DFT results

Calculations on La₂C₂P₄ClF in Pm with PET-MAD-S 1.6 (machine-learned potential) (remark: without LO-TO splitting) yield a top zone-centre optical mode of 1319 cm⁻¹. Calculations on GaV₂N in R3̄m with DFT-r2SCAN yield a mean atomic volume of 11.7 Å^3/atom. With HISS, we obtain for CaPdCu2 in R3m a mean density of states in a window of roughly ±0.2 eV centred on E_F of 0.292 states/eV per atom and an average Fermi velocity of 9.293 10⁵ m/s. Calculations on InBiSr₂S₅ in Cmc2₁ with PET-OMat-S+D3(BJ) (machine-learned potential) yield a bulk modulus B_0 of 47 GPa. With DFT-PBEsol, we obtain for Er3InN in Pm-3m a mean density of states in a window of roughly ±0.2 eV centred on E_F of 2.641 states/eV per atom, a spin polarization P close to the Fermi level of -92.63 % and a largest local spin magnetic moment μ_spin of 2.557 μB. Calculations on ordered Mg₀.₅Hg₀.₅S in P3m1 (+0.75% uniaxial strain along [1-100]) with PET-OMAD-S (machine-learned potential) yield a mean atomic volume of 23.9 Å^3/atom. Calculations on AlMoFe in P3̄m1 with EAM (force field) (remark: not the ground state; doubtful: it relaxed to a cell whose proportions differ from the given one's by over 8%) yield a mean atomic volume of 14.6 Å^3/atom. Calculations on ordered ScGa₀.₅Al₀.₅ in Fm3̄m with DFT (LDA) yield a mean atomic volume of 17.8 Å^3/atom. Calculations on In₃GaP₃Bi in Pmm2 with PET-OMAD-S (machine-learned potential) yield a mean atomic volume of 26.3 Å^3/atom. Calculations on BeCdO2 in Pmn21 with DFT-PBEsol yield a computed VBM–CBM gap of 1.13 eV. Calculations on Mg₂CaNAs in P4/mmm with PET-OMat-S+D3(BJ) (machine-learned potential) yield a bulk modulus B_0 of 80 GPa. With DFT-PBEsol, we obtain for TaAg₃SSe₃ in R3m (-2.25% biaxial strain in the (0001) plane, other dimensions held) a static ε_r of 6.2. With DFT-r2SCAN, we obtain for half-Heusler CuMgBi in F-43m (at 3 GPa) a minimum optical phonon frequency ω_min at the Γ point (imaginary modes negative) of 155.4 cm⁻¹. Calculations on Cu₄AuZr in F4̄3m (-1.6% biaxial strain in the (111) plane) with DFT-PBEsol yield a mean density of states in a window of roughly ±0.2 eV centred on E_F of 0.556 states/eV per atom, a strain energy E_s of 7.139 meV atom⁻¹ and an average in-plane stress (tensile positive) of -5.325 GPa. Calculations on Al₂Ni₃ZnTi₂ in P4̄m2 with DFT-PBEsol yield a mean density of states in a window of roughly ±0.2 eV centred on E_F of 0.561 states/eV per atom, a modulus of rigidity (Hill average) of 65.99 GPa, a Young's modulus E in the Hill approximation of 174.5 GPa, an elastic stiffness constant C11 of 280.3 GPa, an elastic stiffness constant C12 of 73.38 GPa and an elastic stiffness constant C13 of 138.6 GPa. With DFT-PBEsol, we obtain for Sc3Co6AlIn2 in C2/m a formation energy from the elements of -0.31 eV/atom. Calculations on HfSi₂C₃ in Imm2 with DFT-HSE06 yield a computed VBM–CBM gap of 1.22 eV. With r2SCAN+rVV10, we obtain for Ir₂LaB₂N in Fmmm a mean density of states in a window of roughly ±0.4 eV centred on E_F of 0.174 states/eV per atom. With DFT-PBEsol, we obtain for ordered Mg₀.₅Hg₀.₂₅Zn₀.₂₅Se in R3m a hole eff. mass (directional harmonic avg.) of 0.218 m_0, a modulus of rigidity (Hill average) of 16.18 GPa, a Young's modulus E in the Hill approximation of 43.93 GPa, an elastic stiffness constant C11 of 77.67 GPa and an elastic stiffness constant C12 of 39.75 GPa. With PET-MAD-S 1.6 (machine-learned potential), we obtain for ZrSc₂Al in P4/mmm a mean atomic volume of 21.8 Å^3/atom. With HSEsol+SOC, we obtain for ordered LaTa₀.₅Nb₁.₅Au₂ in C222 (on the lattice of La2TaNb3Ir4) a mean density of states in a window of roughly ±0.2 eV centred on E_F of 1.016 states/eV per atom. With DFT-r2SCAN, we obtain for B3 beryllium selenide (+1.5% biaxial strain in the (001) plane) (remark: without LO-TO splitting) a top zone-centre optical mode of 483 cm⁻¹. Measurements on BeSe (F-43m) find a highest zone-centre phonon of 501 cm⁻¹ (film, Raman scattering). With DFT-HSE06, we obtain for ZnCsSb in P6̄m2 a density of 4.792 g/cm3, an average distance from each atom to its closest neighbor of 3.111 Å, a unit-cell edge length a of 4.591 Å, a c lattice constant of 6.075 Å and an average nearest-neighbor distance at the 12-coordinate Cs site of 4.032 Å. Calculations on manganese aluminium boride MAB phase in Cmmm (+3% biaxial strain in the (001) plane) with DFT-r2SCAN yield a minimum optical phonon frequency ω_min at the Γ point (imaginary modes negative) of 225.4 cm⁻¹. With HISS, we obtain for TaNiO₄ in I4̄m2 (remark: doubtful: a missing or small moment may come from starting with too little spin, or none) a mean atomic volume of 11.2 Å^3/atom. Calculations on SnCsH in Ama2 with DFT-HSE06 yield a computed minimum direct band gap of 1.138 eV, a hole eff. mass (directional harmonic avg.) of 1.934 m_0, a modulus of rigidity (Hill average) of 6.18 GPa, a Young's modulus E in the Hill approximation of 15.87 GPa, a ν_H of 0.285 and a longitudinal wave velocity of the polycrystalline aggregate of 2.256 km s⁻¹. With DFT-PBEsol, we obtain for Nb₃TiB₄ in Cm a bulk modulus B_0 of 263 GPa. With DFT-r2SCAN, we obtain for InAgAu₂ in I4̄m2 a phonon-induced electrical resistivity parallel to the basal plane at room temperature of 8.728 μΩ·cm, a c-axis ρ_e-ph at room temperature of 11.11 μΩ·cm, an electron-phonon coupling strength λ of 0.468 and an electron mean free path at room temperature of 11.54 nm. Calculations on ordered GaP₀.₂₅As₀.₅Sb₀.₂₅ in Amm2 with GFN1-xTB (tight binding) yield a modulus of rigidity (Hill average) of 29.36 GPa, a Young's modulus E in the Hill approximation of 75.50 GPa, a ν_H of 0.286, an empirical Vickers hardness estimate of 4.433 GPa, a longitudinal wave velocity of the polycrystalline aggregate of 4.486 km s⁻¹ and an isotropic aggregate V_S of 2.456 km s⁻¹. Calculations on Ti₄CP₂N in P3̄m1 with r2SCAN+SOC yield a mean density of states in a window of roughly ±0.2 eV centred on E_F of 0.428 states/eV per atom. Calculations on Rb2IBrF2 in Cmcm with HISS yield a bulk modulus B_0 of 16 GPa. With DFT-r2SCAN, we obtain for zinc-blende cadmium monosulfide (+2% uniaxial strain along [110], other dimensions held) an average distance from each atom to its closest neighbor of 2.562 Å, a shortest center-to-vertex distance in the Cd coordination polyhedron of 2.562 Å and a longest Cd–X distance (X = first-shell neighbor) of 2.568 Å.